At the r2SCAN level, xenotime YPO4 shows a cell volume per atom of 12.0 Å^3/atom. In experiments on YPO4 (I41/amd), the volume is 11.87 Å³/atom (diffraction).
At the SevenNet-l3i5+D3(BJ) (machine-learned potential) level, InAlGa2As3Sb in Cm, no. 8 shows a cell volume per atom of 25.9 Å^3/atom.
According to PET-MAD-S 1.6 (machine-learned potential), Na2CdCl4 in Pbam has a cell volume per atom of 23.5 Å^3/atom.
At the PBEsol level, B33 ZrNi shows a cell volume per atom of 16.2 Å^3/atom. Experimentally, it has a volume of 16.65 Å³/atom (diffraction).
At the PBE level, the magnesium zinc oxide Mg3ZnO4 in R-3m, no. 166 shows a cell volume per atom of 9.8 Å^3/atom.
At the PBEsol level, Hf4CN3 in C2/m shows a cell volume per atom of 11.6 Å^3/atom.
According to PBEsol, B20 AlPt in P213, no. 198 has a cell volume per atom of 14.4 Å^3/atom.
According to MACE-MPA-0 (machine-learned potential), the strontium hafnium lead oxide Sr2HfPbO6 in P4/mmm, no. 123 has a cell volume per atom of 14.9 Å^3/atom.
At the PBE level, GaAl4BAs6 in Cm, no. 8 shows a cell volume per atom of 21.9 Å^3/atom.
According to SevenNet-l3i5 (machine-learned potential), the titanium tantalum niobium oxide Ti2TaNbO8 in Pm, no. 6 has a cell volume per atom of 11.5 Å^3/atom.
At the LDA level, Ge3Sn3N8 in P-6, no. 174 shows a cell volume per atom of 13.7 Å^3/atom.
According to PBE, the tantalum sulfide Ta3S4 in C2/m, no. 12 has a cell volume per atom of 17.5 Å^3/atom.
According to PBE+D3, the copper tin oxide CuSnO2 in P4mm, no. 99 has a cell volume per atom of 16.0 Å^3/atom.
According to PBEsol, Y3InP3N in P4/mmm, no. 123 has a cell volume per atom of 20.1 Å^3/atom.
At the r2SCAN level, the titanium vanadium tungsten nitride Ti2VW3N6 in Imm2, no. 44 shows a cell volume per atom of 9.7 Å^3/atom.
At the PET-OMAD-S (machine-learned potential) level, the mercury zinc tin selenide HgZnSnSe4 in I-4, no. 82 shows a cell volume per atom of 26.7 Å^3/atom.
At the PBE level, Cd2HfO4 in Pbam shows a cell volume per atom of 13.5 Å^3/atom.
At the MACE-MPA-0+D3(BJ) (machine-learned potential) level, ZrAsBr in P3m1, no. 156 shows a cell volume per atom of 25.5 Å^3/atom.
At the PBE level, SnHfSi2O8 in Imm2, no. 44 shows a cell volume per atom of 10.4 Å^3/atom.
According to optB88-vdW, InGaAsP in Pmn21, no. 31 has a cell volume per atom of 25.5 Å^3/atom.
According to PBEsol, theta-TaN has a cell volume per atom of 10.6 Å^3/atom. As measured, it has a volume of 10.78 Å³/atom (diffraction).
At the PBEsol level, VNbS4 in Cmmm shows a cell volume per atom of 18.2 Å^3/atom.
At the PET-MAD-S 1.6 (machine-learned potential) level, PtAu2Cu9 intermetallic in P-3m1, no. 164 shows a cell volume per atom of 12.9 Å^3/atom.
According to PET-MAD-S 1.6 (machine-learned potential), Pt in Fm-3m has a cell volume per atom of 15.4 Å^3/atom. In the lab, Pt (Fm-3m) shows a volume of 15.08 Å³/atom (diffraction).